First-principles data

Q: What does r2SCAN+D3(BJ)-ATM give for ZrSn3S8 (R-3m) (+1.6% uniaxial strain along [0001], other dimensions held)?
A: The calculated band gap is 0.95 eV.

Task: estimate the r²SCAN result for Rb2LiCr3F12 (R-3m, rhombohedral).
Answer: highest spin magnetic moment among all atomic sites 2.860 Bohr magnetons

Q: What does GLLB-SC give for Mg3Cd3SeTe5 (P3m1, trigonal)?
A: The m_e* is 0.17 mₑ.

Q: What does PBEsol give for tetragonal GeO2 (at 15 gigapascals)?
A: The lattice constant a is 4.324 Å, the c is 2.857 Å, the mass per unit volume is 6.506 g/cm^3, the average nearest-neighbor distance ⟨d_NN⟩ is 1.862 Å, the min. Ge–1NN distance is 1.862 Å and the maximum first-shell bond length around germanium is 1.863 Å.
Measurements on GeO2 (rutile, P42/mnm) at ambient pressure find a = 4.39, c = 2.86 Å. Measurements on GeO2 (tetragonal, P42/mnm) at ambient pressure find a density of 6.239 g/cm³ (298 K).

Q: What does HSE06@PBE give for CdZnGa4O8 (F-43m, cubic) (at 20 gigapascals)?
A: The calculated E_g^dir is 4.225 eV.

Task: estimate the PBE result for InAlSb2 (P3m1, trigonal) ((0001) biaxial strain, ε_∥ = +2.4%, ε_⊥ = 0).
Answer: E_strained − E_unstrained 11.65 meV/atom and ⟨σ_∥⟩ (tension positive) 2.183 GPa

Q: What does LDA give for Sr2NiWO6 (P4/mbm, tetragonal) (remark: doubtful: the average over energy may be far from the value at the Fermi level itself, and can even change the other way)?
A: The DOS near E_F (about ±0.4 eV) is 0.319 states/eV per atom.

Task: estimate the PBE+U result for YGeVO5 (P-1).
Answer: lattice constant a 5.454 Å, lattice parameter b 5.804 Å and c 7.122 Å

Q: What does MACE-MPA-0 (machine-learned potential) give for MgSc2GeO6 (P4/mmm, tetragonal) (remark: without LO-TO splitting)?
A: The top zone-centre optical mode is 916 cm^-1.

Q: What does PBEsol give for GeSi2O6 (C2)?
A: The calculated E_g^dir is 4.856 eV.

Task: estimate the PBEsol result for a sheet of SnGeBi4Te8.
Answer: calculated E_g^dir 0.489 eV

Task: estimate the PBEsol result for KC8 (P6/mmm, hexagonal).
Answer: cell volume per atom 12.4 Å³/atom

Q: What does RPBE give for GeSi3O8 (Pmmm)?
A: The calculated E_g^dir is 3.981 eV.

Q: What does PBE give for BaSrTi2O6 (Fm-3m, cubic) (biaxially strained by +3% in the (001) plane)?
A: The calculated E_g^dir is 1.631 eV.
In experiments on BaSrTi2O6 (alloy, Pm-3m), the smallest direct gap is 3.96 eV (film, optical transmittance).

Task: estimate the HSEsol result for Al5As4Sb (I-4m2) (-1% biaxial strain in the (001) plane).
Answer: calculated band gap 1.71 eV

Task: estimate the PBE+D3(BJ) result for CuSe3 (P4/mmm, tetragonal) (remark: doubtful).
Answer: DOS near E_F (about ±0.2 eV) 0.361 states/eV per atom and average electron speed at the Fermi level 11.69 10⁵ m/s

Q: What does PBE give for Mg13Tm2Ni4Pb4 (I-42m, tetragonal)?
A: The lattice constant a is 10.02 Å and the c is 10.04 Å.

Q: What does PET-OMAD-S (machine-learned potential) give for SiGe (P3m1)?
A: The cell volume per atom is 21.2 Å³/atom.

Task: estimate the PBE result for SrPdZnGe2 (I-4m2, tetragonal) (under uniaxial strain of +3% in the [100] direction, other dimensions fixed) (remark: doubtful).
Answer: DOS near E_F (about ±0.2 eV) 0.354 states/eV per atom and E_strained − E_unstrained 6.218 meV/atom

Task: estimate the PBEsol result for KNaGa2O4 (P-1) (remark: doubtful).
Answer: hole effective mass (harmonic mean over directions) 2.146 mₑ

Task: estimate the GLLB-SC result for cubic Rb2SnBr6 (biaxially strained by -0.5% in the (110) plane).
Answer: m_e* 0.46 mₑ

Q: What does PBE give for Mg2SSe (R3m, rhombohedral) (at 3 gigapascals)?
A: The calculated band gap is 2.85 eV.

Task: estimate the PBE result for Co2PdNi2 (R-3m, rhombohedral) (biaxially strained by -1% in the (0001) plane).
Answer: DOS near E_F (about ±0.2 eV) 1.176 states/eV per atom, spin polarization P close to the Fermi level -72.49 % and highest spin magnetic moment among all atomic sites 1.776 Bohr magnetons

Task: estimate the LDA result for HfTi3Si2Ge2 (Pm, monoclinic) (-1% strain applied along the [100] axis).
Answer: DOS near E_F (about ±0.2 eV) 0.288 states/eV per atom

Task: estimate the PBEsol result for tetragonal ZrO2 (+2% strain applied along the [100] axis).
Answer: E_strained − E_unstrained 3.028 meV/atom and uniaxial stress (tension positive) 4.535 GPa

Q: What does r²SCAN give for NaFeTaO4 (P4_322, tetragonal)?
A: The highest spin magnetic moment among all atomic sites is 3.620 Bohr magnetons.

Task: estimate the PBEsol result for a sheet of WMo2S4TeSe (+1.5% biaxial strain in its plane).
Answer: E_strained − E_unstrained 6.059 meV/atom and average in-plane stress σ_2D (+ tensile, − compressive) 2.223 N/m

Task: estimate the MACE-MPA-0+D3(BJ) (machine-learned potential) result for Cd2AsBr (P3m1, trigonal) (biaxially strained by -0.5% in the (0001) plane).
Answer: E_strained − E_unstrained 0.360 meV/atom and ⟨σ_∥⟩ (tension positive) -0.372 GPa

Q: What does r²SCAN give for HfZrNbN3 (P3m1) (+1.6% biaxial strain in the (0001) plane)?
A: The cell volume per atom is 11.6 Å³/atom.

Q: What does PW91 give for TaNbP2 (Imm2)?
A: The bulk modulus is 196 GPa.

Q: What does r²SCAN give for AuGa3 (Pm-3n) (remark: doubtful)?
A: The DOS near E_F (about ±0.2 eV) is 0.407 states/eV per atom.

Q: What does PET-MAD-S 1.6 (machine-learned potential) give for Pb3S2Se (P-3m1, trigonal)?
A: The bulk modulus is 53 GPa.